With HSE, we obtain for CrAg5F8 in #58 a computed energy gap of 2.35 eV. Calculations on Cu2WO4 in Cmc21 with HSE yield a computed energy gap of 0.81 eV. When Cu2WO4 (P1) is measured, the band gap is 1.97 eV (powder, diffuse reflectance). With HSE, we obtain for double perovskite Ba2ScTaO6 in Fm-3m a computed energy gap of 4.68 eV. In the lab, it shows a band gap of 4.66 eV (powder, diffuse reflectance). With r²SCAN, we obtain for Cr2K2AsS3 in #166 a computed energy gap of 0.00 eV. With GW (G0W0@r²SCAN), we obtain for rocksaline MoMgN2 (start: r²SCAN) a computed energy gap of 1.27 eV. With r²SCAN, we obtain for La3NaGeS3 in #214 a computed energy gap of 0.10 eV. With HSE, we obtain for Ra3Ba4O12 in #139 a computed energy gap of 2.73 eV. Calculations on hexagonal lanthanum oxide with DD-RSH-CAM with spin-orbit coupling yield a computed energy gap of 6.30 eV. When it is measured, the band gap is 6.0 eV (approximate). Calculations on Mo6HfS14I4Br2Cl6 in #5 with HSE yield a computed energy gap of 2.76 eV. With r²SCAN+D4, we obtain for BC7 in #194 a computed energy gap of 0.00 eV. With r²SCAN, we obtain for PtPd21Ge8Te6 in #8 a computed energy gap of 0.00 eV. Calculations on Al3MgGeAsTe2 in #4 with HSE yield a computed energy gap of 1.69 eV. Calculations on Sn2GeO6 in #14 with HSE yield a computed energy gap of 3.27 eV. Calculations on HfCu2Rb2Te4 in #132 with DD-r²SCANH with spin-orbit coupling yield a computed energy gap of 2.47 eV. Calculations on GaMgOSCl in #164 with HSE yield a computed energy gap of 4.08 eV. Calculations on pentacalcium trialuminate in #36 with HSE yield a computed energy gap of 5.99 eV.